Within MACE-MPA-0 (machine-learned potential), LaPRh in I4₁md, No. 109 (-1.6% [110] uniaxial strain) is found to have an average volume per atom of 20.4 Å^3/atom.
Cs₂Se₄TlV in I4̄2m, No. 121 (1 GPa) was studied in DFT-PBEsol, where its average volume per atom equals 32.3 Å^3/atom.
Si₆Ta₂V in C222, No. 21 was studied in DFT (LDA), where its D(E) averaged from about 0.2 eV below to about 0.2 eV above EF equals 0.391 states/eV per atom.
Within DFT-PBEsol, sodium hexafluorotantalate in P4₂/mcm, No. 132 is found to have a calculated minimum direct band gap of 6.287 eV.
BeGeNa₂SSe₃ in P1, No. 1 (ε_biax = -0.75% in the (001) plane) was studied in HLE17, where its calculated minimum direct band gap equals 2.730 eV.
Within DFT-PBEsol, C₂HfTiW in R3m, No. 160 is found to have a D(E) averaged from about 0.2 eV below to about 0.2 eV above EF of 0.331 states/eV per atom, a G_Hill of 138.9 GPa, a Hill-averaged Young's modulus of 349.6 GPa, a C11 of 422.7 GPa, a C12 of 121.7 GPa and a C13 of 156.1 GPa.
CGe₈Si in Imm2, No. 44 (-3.6% biaxial strain in (001), no Poisson relaxation) was studied in DFT (r2SCAN), where its D(E) averaged from about 0.2 eV below to about 0.2 eV above EF equals 0.045 states/eV per atom, its strain energy per atom equals 35.65 meV atom⁻¹ and its mean in-plane stress σ∥ (positive = tensile) equals -8.562 GPa.
Within r2SCAN+rVV10, CdMg₂S₃ in Cc, No. 9 is found to have an average volume per atom of 23.3 Å^3/atom.
Within DFT (LDA), Ta4Au in I4/m is found to have a D(E) averaged from about 0.4 eV below to about 0.4 eV above EF of 0.884 states/eV per atom.
Within DFT-PBEsol, HgZnCdSe3 in Cc is found to have a polycrystalline transverse sound velocity of 1.690 km s⁻¹ and a θD from the mean sound velocity of 190.4 K.
Within DFT-PBEsol, Ba2ZrSnO6 in P4/mmm is found to have an average volume per atom of 14.3 Å^3/atom.
Within MS2, MnSeTe in P3m1, No. 156 is found to have a calculated energy band gap of 0.00 eV.
AlHKSb in R3m, No. 160 (ε_biax = -2% in the (0001) plane) was studied in M06-2X, where its calculated minimum direct band gap equals 4.604 eV.
Within vdW-DF-C09, BaCdMoO₆Sr in F4̄3m, No. 216 is found to have a calculated energy band gap of 2.17 eV.
LaMgP₂Pt₂ in P3̄m1, No. 164 was studied in HSEsol, where its wavenumber of the lowest-lying optical phonon at the Brillouin zone centre (negative if imaginary) equals -28.20 1/cm.
HfSSe in C2/m, No. 12 was studied in optPBE-vdW (remark: without LO-TO splitting), where its highest optical phonon frequency at Γ equals 302 1/cm.
Within DFT-PBEsol, AgCoIn2Bi2 in F222 is found to have a speed of sound (longitudinal, polycrystalline) of 3.218 km s⁻¹, a polycrystalline transverse sound velocity of 1.534 km s⁻¹ and a θD from the mean sound velocity of 184.3 K.
Within DFT (r2SCAN), ordered YGa₀.₅Al₀.₅ in Fm3̄m, No. 225 is found to have a density of 4.942 g/cm^3, a mean NN distance of 3.106 Å, a lattice parameter a of 7.172 Å and an Y-site bond length averaged over the 8 nearest neighbours of 3.106 Å.
CsTe₂V in C2/c, No. 15 was studied in DFT-PBEsol, where its total magnetic moment per atom equals 0.12 Bohr magnetons per atom.
BaRh2GeAs in I4mm (+3% biaxial strain in the (001) plane) was studied in hybrid DFT (HSE06), where its calculated energy band gap equals 0.00 eV.
AlPb in P4/mmm, No. 123 was studied in DFT-PBEsol, where its average volume per atom equals 24.1 Å^3/atom.
CSiTi₂ MAX phase (ε_biax = +1% in the (0001) plane) was studied in hybrid DFT (HSE06), where its calculated energy band gap equals 0.00 eV.
Within hybrid DFT (HSE06), H₄OY₂ in R3̄m, No. 166 (remark: without LO-TO splitting) is found to have a highest optical phonon frequency at Γ of 1509 1/cm.
BaPbTe₂ in R3̄m, No. 166 was studied in DFT-PBEsol (remark: without LO-TO splitting), where its highest optical phonon frequency at Γ equals 104 1/cm.
B₂GaO₆Sr in R3̄, No. 148 (ε_biax = +1% in the (0001) plane) was studied in DFT (r2SCAN), where its D(E) averaged from about 0.2 eV below to about 0.2 eV above EF equals 0.753 states/eV per atom, its strain energy per atom equals 1.597 meV atom⁻¹ and its mean in-plane stress σ∥ (positive = tensile) equals 2.051 GPa.
O₂S₃Sb₂Sr₂ in C2/m, No. 12 was studied in hybrid DFT (HSE06), where its calculated energy band gap equals 1.67 eV. When O2S3Sb2Sr2 (P21/c) is measured, the band gap is 2.44 eV (powder, diffuse reflectance).
Within DFT (r2SCAN), SSiY₂ in P4/mmm, No. 123 (same cell size and shape as Y₂SiSe) is found to have a wavenumber of the lowest-lying optical phonon at the Brillouin zone centre (negative if imaginary) of 105.9 1/cm.
Within DFT (r2SCAN), Pd₂Ti in I4/mmm, No. 139 (+2% [100] uniaxial strain) is found to have a wavenumber of the lowest-lying optical phonon at the Brillouin zone centre (negative if imaginary) of 134.7 1/cm.
Within HSE03+SOC, Al₃Cu₂Ru in P3̄m1, No. 164 is found to have a D(E) averaged from about 0.2 eV below to about 0.2 eV above EF of 0.269 states/eV per atom.
Within DFT-PBEsol, WCoCuAl in P4mm (remark: without LO-TO splitting) is found to have a highest optical phonon frequency at Γ of 374 1/cm.
AlC₂Hf₄Ru in P6̄m2, No. 187 was studied in PBEsol+DMFT, where its max. long-lived d moment (PM state) equals 0.154 Bohr magnetons, its largest instantaneous d-shell magnetic moment equals 1.491 Bohr magnetons and its quasiparticle mass renormalization equals 1.090.
Within rMS-RPBEl, ordered Ba₂InAl₀.₅Ga₀.₅O₅ in Imm2, No. 44 is found to have a Ba₂InGaO₅–Ba₂InAlO₅ mixing energy (Ima2 endmembers as reference) of 0.162 meV atom⁻¹.